Simulation summary

SrIn2P2 [R-3m]; r2SCAN; cell volume per atom: 26.4 Å^3/atom; vs observed: SrIn2P2 (P63/mmc): volume 25.86 Å³/atom (90 K, diffraction)
Cu2 Li2 S4 Ti1 [I4̄2m]; BLYP; cell volume per atom: 20.8 Å^3/atom
Al2 As1 B2 P1 Sb2 [C2]; PBEsol; isotropic shear modulus μ (Hill approximation): 52.92 GPa; modulus of elasticity (Hill average): 131.8 GPa; polycrystalline Poisson's ratio ν (Hill average): 0.245; empirical-model Hv: 7.992 GPa; v_L (polycrystal): 5.908 km s⁻¹
Ba1 Ca3 Te4 [P4/mmm], P = 2 GPa; vdW-DF2; calculated E_g: 1.80 eV
Au1 F6 Ru1 [R3̄]; HSE06 (remark: not the ground state; without LO-TO splitting); highest optical phonon frequency at Γ: 639 1/cm
B1 P1 Si2 [I4̄2d]; HSE06; calculated lowest direct band-gap energy E_dir: 0.936 eV
Al4 As2 N1 P1 [P3m1]; HSE06; cell volume per atom: 18.9 Å^3/atom
Ge1 Nb1 Si1 Ta1 [Pmm2]; r2SCAN-L; cell volume per atom: 16.6 Å^3/atom
Al3 Co1 Ge2 Sc3 [P6̄2m], +1% (101̄0) biaxial strain; HSE06; calculated E_g: 0.00 eV
aluminium antimonate [Cmcm]; evGW@r2SCAN; calculated lowest direct band-gap energy E_dir: 4.452 eV
B2 Ge1 Mg1 O6 [R3̄]; PBEsol; cell volume per atom: 8.7 Å^3/atom
Mo1 S1 Se3 W1 [Pmn2₁]; rVV10 (remark: doubtful); CBM effective mass: 0.58 m0
ZnAl2SnBi4 [I-42m]; PBEsol; lowest zone-center optical phonon frequency (negative if imaginary): 31.01 1/cm
Ba2 O6 Ta1 Zr1 [P4/mmm]; rMS-RPBEl (remark: doubtful: it includes the strain energy of another functional's geometry); formation enthalpy: -2.93 eV per atom
Pt1 Rh1 V1 W1 [Pmmm], sheared by +1.5% between the [100] and [001] axes; PBEsol (remark: without LO-TO splitting); highest optical phonon frequency at Γ: 246 1/cm
Ba2SrCa [Imm2]; PBEsol; density of electronic states g(E) within roughly 0.4 eV on either side of the Fermi level: 1.409 states/eV per atom
PtCoNi2Si2 [P4mm]; HSE06 (remark: doubtful: a missing or small moment may come from starting with too little spin, or none); lowest zone-center optical phonon frequency (negative if imaginary): 110.2 1/cm
Co3 Ni1 Ru4 [Im3̄m]; PBEsol; lowest zone-center optical phonon frequency (negative if imaginary): -187.9 1/cm
In5N4P [R3m]; PET-OMat-S (machine-learned potential); lowest zone-center optical phonon frequency (negative if imaginary): 39.13 1/cm
Rb2SeCl4I2 [I4/mmm]; r2SCAN; formation enthalpy: -1.18 eV per atom
Mn6FeCoNi4 [I4/mmm]; r2SCAN; formation enthalpy: -0.21 eV per atom
C6 Mo3 Ti1 V2 [P3m1]; r2SCAN; density of electronic states g(E) within roughly 0.4 eV on either side of the Fermi level: 0.522 states/eV per atom
hexagonal InFeO₃ [P6₃/mmc], P = 12 GPa; r2SCAN+SOC (remark: not the ground state); net magnetization: 0.99 μ_B/atom
Ba1 Ca2 Sr1 Zn1 [P4/mmm]; PET-OMat-S (machine-learned potential); elastic modulus C44: 7.01 GPa; polycrystalline Poisson's ratio ν (Hill average): 0.294; v_L (polycrystal): 3.119 km s⁻¹; shear sound speed (polycrystalline): 1.686 km s⁻¹; Debye temperature from elastic constants: 157.9 K